[HSE06] TlScF₄ [C2/c]: computed lowest direct bandgap = 5.49 eV
[HSE06] Al3BO6 [Pmn21]: computed lowest direct bandgap = 7.79 eV, mass density = 3.73 g/cm³, energy above the convex hull of competing phases = 75 meV atom⁻¹
[r2SCAN] LiZnP [F-43m]: computed lowest direct bandgap = 2.16 eV
[HSE06] CaGe3Br8 [R-3m]: computed lowest direct bandgap = 3.06 eV
[HSE06] Na₄VO₄F [P2₁]: computed lowest direct bandgap = 5.83 eV
[r2SCAN+rVV10] KTl5S3 [R3]: computed lowest direct bandgap = 1.37 eV
[HSE06] Li₄MgF₆ [C2]: computed lowest direct bandgap = 10.51 eV, mass density = 2.71 g/cm³, energy above the convex hull of competing phases = 25 meV atom⁻¹
[r2SCAN+U] HgCr₂O₇ [R-3c]: computed lowest direct bandgap = 2.32 eV
[r2SCAN+rVV10] Cu₂O(SeO₄) [C2/m]: computed lowest direct bandgap = 0.63 eV
[r2SCAN+rVV10] CsReCl5 [P4/mmm]: computed lowest direct bandgap = 0.61 eV
[HSE06] CsTaS₃ [Cmc2₁]: computed lowest direct bandgap = 1.27 eV
[HSE06] AgAuF4 [P4/mbm]: computed lowest direct bandgap = 2.94 eV
[HSE06] SrSnS₃ [Pnma]: computed lowest direct bandgap = 1.89 eV
[HSEsol] RbTl₂I₃ [I4/mmm]: computed lowest direct bandgap = 3.04 eV, mass density = 5.55 g/cm³, energy above the convex hull of competing phases = 5 meV atom⁻¹
[HSE06] BiTeCl [Amm2]: computed lowest direct bandgap = 0.48 eV; vs measured: BiTeCl (P63mc): band gap = 0.77 eV (an absorption edge that doping may raise slightly, at 5 K, by infrared transmission, on thin flakes)
[r2SCAN+U] NaMn₂ScO₄ [Cmmm]: computed lowest direct bandgap = 3.31 eV
[HSE06] CaS·2H2O [P4mm]: computed lowest direct bandgap = 4.89 eV
[HSE06] InGaTe₂I₂ [P3m1]: computed lowest direct bandgap = 1.56 eV
[PBE] LiGdO₂ [Pnma]: computed lowest direct bandgap = 3.52 eV
[HSE06] CaZn(CO₃)₂ [R-3]: computed lowest direct bandgap = 7.08 eV, mass density = 3.45 g/cm³; vs measured: density = 3.45 g/cm³ (minrecordite)
[HSE06] MoO₃ [P2₁/c]: computed lowest direct bandgap = 3.22 eV; vs measured: MoO3 (orthorhombic alpha-MoO3, Pnma): smallest direct gap = 3.2 eV (nanostructure, diffuse reflectance spectroscopy)
[HSE06] Cs₅Sc₃Sb₂Te₁₀ [C2/m]: computed lowest direct bandgap = 1.68 eV
[HSEsol] K₂AgI₃ [Pnma]: computed lowest direct bandgap = 3.66 eV, mass density = 4.13 g/cm³, energy above the convex hull of competing phases = -3 meV atom⁻¹
[HSE06] TlTaOCl₄ [C2]: computed lowest direct bandgap = 3.52 eV
[r2SCAN0] K₃AcBr₆ [R-3]: computed lowest direct bandgap = 6.95 eV, mass density = 3.15 g/cm³, energy above the convex hull of competing phases = 49 meV atom⁻¹
[r2SCAN+U] Rb₂NiPdF₆ [Fm-3m]: computed lowest direct bandgap = 2.29 eV
[HSE06] LiMg₂AlS₄ [Pmn2₁]: computed lowest direct bandgap = 4.95 eV
[HSE06] LiLaO₂ [P2₁/c]: computed lowest direct bandgap = 5.47 eV
[r2SCAN] Cu2MgNi2O5 [C2/m]: computed lowest direct bandgap = 1.28 eV
[r2SCAN+U] trigonal Mn₂Sb₂O₇: computed lowest direct bandgap = 1.34 eV
[HSE06] Sr₂P₂S₆ [P2₁/c]: computed lowest direct bandgap = 4.27 eV
[HSE06] CsNa₂BSe₃ [Pmmn]: computed lowest direct bandgap = 2.95 eV